Computed values

Q: What does PBE+D3(BJ) give for NaGe3 [No. 221]?
A: The volume is 18.8 Å³ per atom.

In the lab, unstrained RuAl (Pm-3m) shows a volume of 13.39 Å³/atom (diffraction).
Q: What does SevenNet-l3i5 (machine-learned potential) give for B2 RuAl [No. 221] (-0.8% strain applied along the [110] axis)?
A: The volume is 13.5 Å³ per atom.

Experimentally, ZrO2 (P21/c) at ambient pressure has a volume of 11.73 Å³/atom (298 K, diffraction).
Q: What does DFT-PBE give for monoclinic ZrO2 [No. 14] (at a pressure of 6 GPa)?
A: The volume is 11.5 Å³ per atom.

When AgCl (Fm-3m) is measured, the volume is 21.33 Å³/atom (diffraction).
Task: estimate the optB88-vdW result for AgCl [No. 186].
Answer: volume 27.3 Å³ per atom

In the lab, PdO (P42/mmc) shows a volume of 12.23 Å³/atom (diffraction).
Q: What does PET-OMAD-S (machine-learned potential) give for tetragonal PdO?
A: The volume is 12.3 Å³ per atom.

Q: What does PET-OMat-S (machine-learned potential) give for TiWVC [No. 186]?
A: The volume is 13.3 Å³ per atom.

Measurements on K2NaRhF6 (Fm-3m) find a volume of 14.62 Å³/atom (diffraction).
Q: What does DFT-PBEsol give for K2NaRhF6 [No. 225]?
A: The volume is 14.5 Å³ per atom.

Task: estimate the PET-MAD-S 1.6+D3(BJ) (machine-learned potential) result for InGaAlN3 [No. 156] ((0001) biaxial strain, ε = -0.8%).
Answer: volume 12.1 Å³ per atom

Task: estimate the DFT (LDA) result for B4Sb3P [No. 215].
Answer: volume 15.7 Å³ per atom

Experiment gives AlAs (F-43m) a volume of 22.67 Å³/atom (diffraction).
Q: What does DFT-PBEsol give for AlAs?
A: The volume is 22.9 Å³ per atom.

As measured, unstrained SiO2 (P3221) has a volume of 12.56 Å³/atom (diffraction).
Task: estimate the non-SCC DFTB (tight binding) result for beta-cristobalite SiO2 [No. 122] ((110) biaxial strain, ε = -1.5%).
Answer: volume 13.7 Å³ per atom

Measurements on VCoSi (Pnma) find a volume of 12.23 Å³/atom (293 K, diffraction).
Task: estimate the PBE+rVV10L result for VCoSi [F-43m].
Answer: volume 13.2 Å³ per atom

Q: What does DFT-PBE give for Al3BN4 [No. 8]?
A: The volume is 9.5 Å³ per atom.

Task: estimate the PET-MAD-S 1.6 (machine-learned potential) result for SnSi3 [R3m].
Answer: volume 23.6 Å³ per atom

Experiment gives NaNbS2 (P63/mmc) a volume of 17.81 Å³/atom (diffraction).
Task: estimate the rev-vdW-DF2 result for NaNbS2 [P63/mmc].
Answer: volume 18.1 Å³ per atom

Q: What does PET-OMAD-S (machine-learned potential) give for TiTaNb2C4 [No. 119]?
A: The volume is 10.7 Å³ per atom.

Experimentally, Ca (Fm-3m) has a volume of 43.34 Å³/atom (diffraction).
Q: What does WC give for fcc Ca [Fm-3m]?
A: The volume is 39.5 Å³ per atom.

Measurements on CdTe (F-43m) find a volume of 34.01 Å³/atom (diffraction).
Task: estimate the DFT-PBEsol result for wurtzite CdTe [P63mc].
Answer: volume 34.4 Å³ per atom

Task: estimate the PET-OMAD-S (machine-learned potential) result for Ga2NP [P-4m2].
Answer: volume 15.4 Å³ per atom

Task: estimate the PET-OMAD-S (machine-learned potential) result for ZrHfC2 [No. 123].
Answer: volume 12.5 Å³ per atom

Task: estimate the PBE+D3(BJ) result for rock-salt CaSe [No. 225].
Answer: volume 25.3 Å³ per atom

In the lab, CsI (Pm-3m) shows a volume of 47.62 Å³/atom (diffraction).
Task: estimate the DFT-PBEsol result for rock-salt CsI.
Answer: volume 55.6 Å³ per atom

Experiment gives unstrained NbC (Fm-3m) a volume of 11.16 Å³/atom (diffraction).
Task: estimate the MEAM (force field) result for B1 NbC ((001) biaxial strain, ε = +2%).
Answer: volume 12.1 Å³ per atom

In the lab, ZnTe (F-43m) at ambient pressure shows a volume of 28.22 Å³/atom (diffraction).
Q: What does DFT-PBEsol give for ZnTe (at a pressure of 3 GPa)?
A: The volume is 26.5 Å³ per atom.